Calculated properties

| compound | symmetry | case | measured | method | remark | result |
|---|---|---|---|---|---|---|
| Rb2CdZrO4 | I-4, tetragonal | - | - | HSE06+BSE | - | binding energy of the lowest direct exciton 0.644 eV; refractive index at 589 nm with excitons 1.936 |
| Ti4ZrRh | P4/mmm, tetragonal | - | - | PBEsol | - | lowest optical phonon at the zone centre (negative if imaginary) 91.70 cm⁻¹; resistivity from phonons at 300 K (in the basal plane) 32.09 μΩ cm; resistivity from phonons at 300 K (along c) 88.67 μΩ cm; electron-phonon coupling constant λ 0.589; electrons' mean free path at 300 K 2.951 nm |
| TlMgAlI2Br4 | C2, monoclinic | - | - | PBEsol | - | electron effective mass 0.69 electron masses |
| α-Ga2O3 | R-3c | - | Ga2O3 (C2/m): volume 10.44 Å³/atom (273 K, diffraction) | PBEsol | - | volume 9.7 Å³ per atom |
| ordered Ba0.375Sr0.625Sn2 | Pm, monoclinic | - | - | PET-OMAD-S (machine-learned potential) | - | bulk modulus 26 GPa |
| SrGeNb2O8 | C2/m | -3% biaxial strain in the (001) plane, other dimensions held | - | SOGGA11-X | - | calculated band gap 7.81 eV |
| FeCu4S4 | I-42m, tetragonal | at 4.5 GPa | - | PBEsol | - | volume 15.4 Å³ per atom |
| MgVO2 | C2/m | -1% uniaxial strain along [100] | - | LC-ωPBE | - | highest zone-centre vibration of the computed cell 591.6 cm⁻¹; largest spin moment on one atom 2.372 μB; energy relative to the unstrained cell 0.816 meV/atom; uniaxial stress, positive in tension -2.728 GPa |
| α-PbO2-type germania | - | - | GeO2 (P42/mnm): volume 9.20 Å³/atom (diffraction) | PBEsol | - | volume 9.2 Å³ per atom |
| PbSn2ZnS4 | Cm, monoclinic | -3% biaxial strain in the (100) plane | - | HSEsol | - | volume 23.7 Å³ per atom |
| ordered Ta0.25Nb0.75As0.25Sb0.75 | Pmm2, orthorhombic | - | - | HSE06 | - | volume 20.0 Å³ per atom |
| HgZnCdSe3 | Cc | +1% uniaxial strain along [010] | - | HSE06 | - | lowest optical phonon at the zone centre (negative if imaginary) 30.37 cm⁻¹ |
| W2IrRh | I4/mmm | - | - | PBEsol | without LO-TO splitting | highest zone-center phonon 226 cm⁻¹ |
| Ti6SnSb2 | P-62m, hexagonal | - | - | SevenNet-l3i5 (machine-learned potential) | doubtful: it relaxed to a cell whose proportions differ from the given one's by over 8% | shear modulus (Hill average) 18.69 GPa; Young's modulus (Hill average) 53.23 GPa; elastic constant C11 136.9 GPa; elastic constant C12 125.8 GPa; elastic constant C13 99.54 GPa; elastic constant C33 134.8 GPa |
| ordered In0.75Al0.25Sb | I-42m, tetragonal | - | - | LDA | - | volume 31.9 Å³ per atom |
| PdAu2Sn4 | R-3m, rhombohedral | +2% uniaxial strain along [0001] | - | optB88-vdW | - | volume 24.9 Å³ per atom |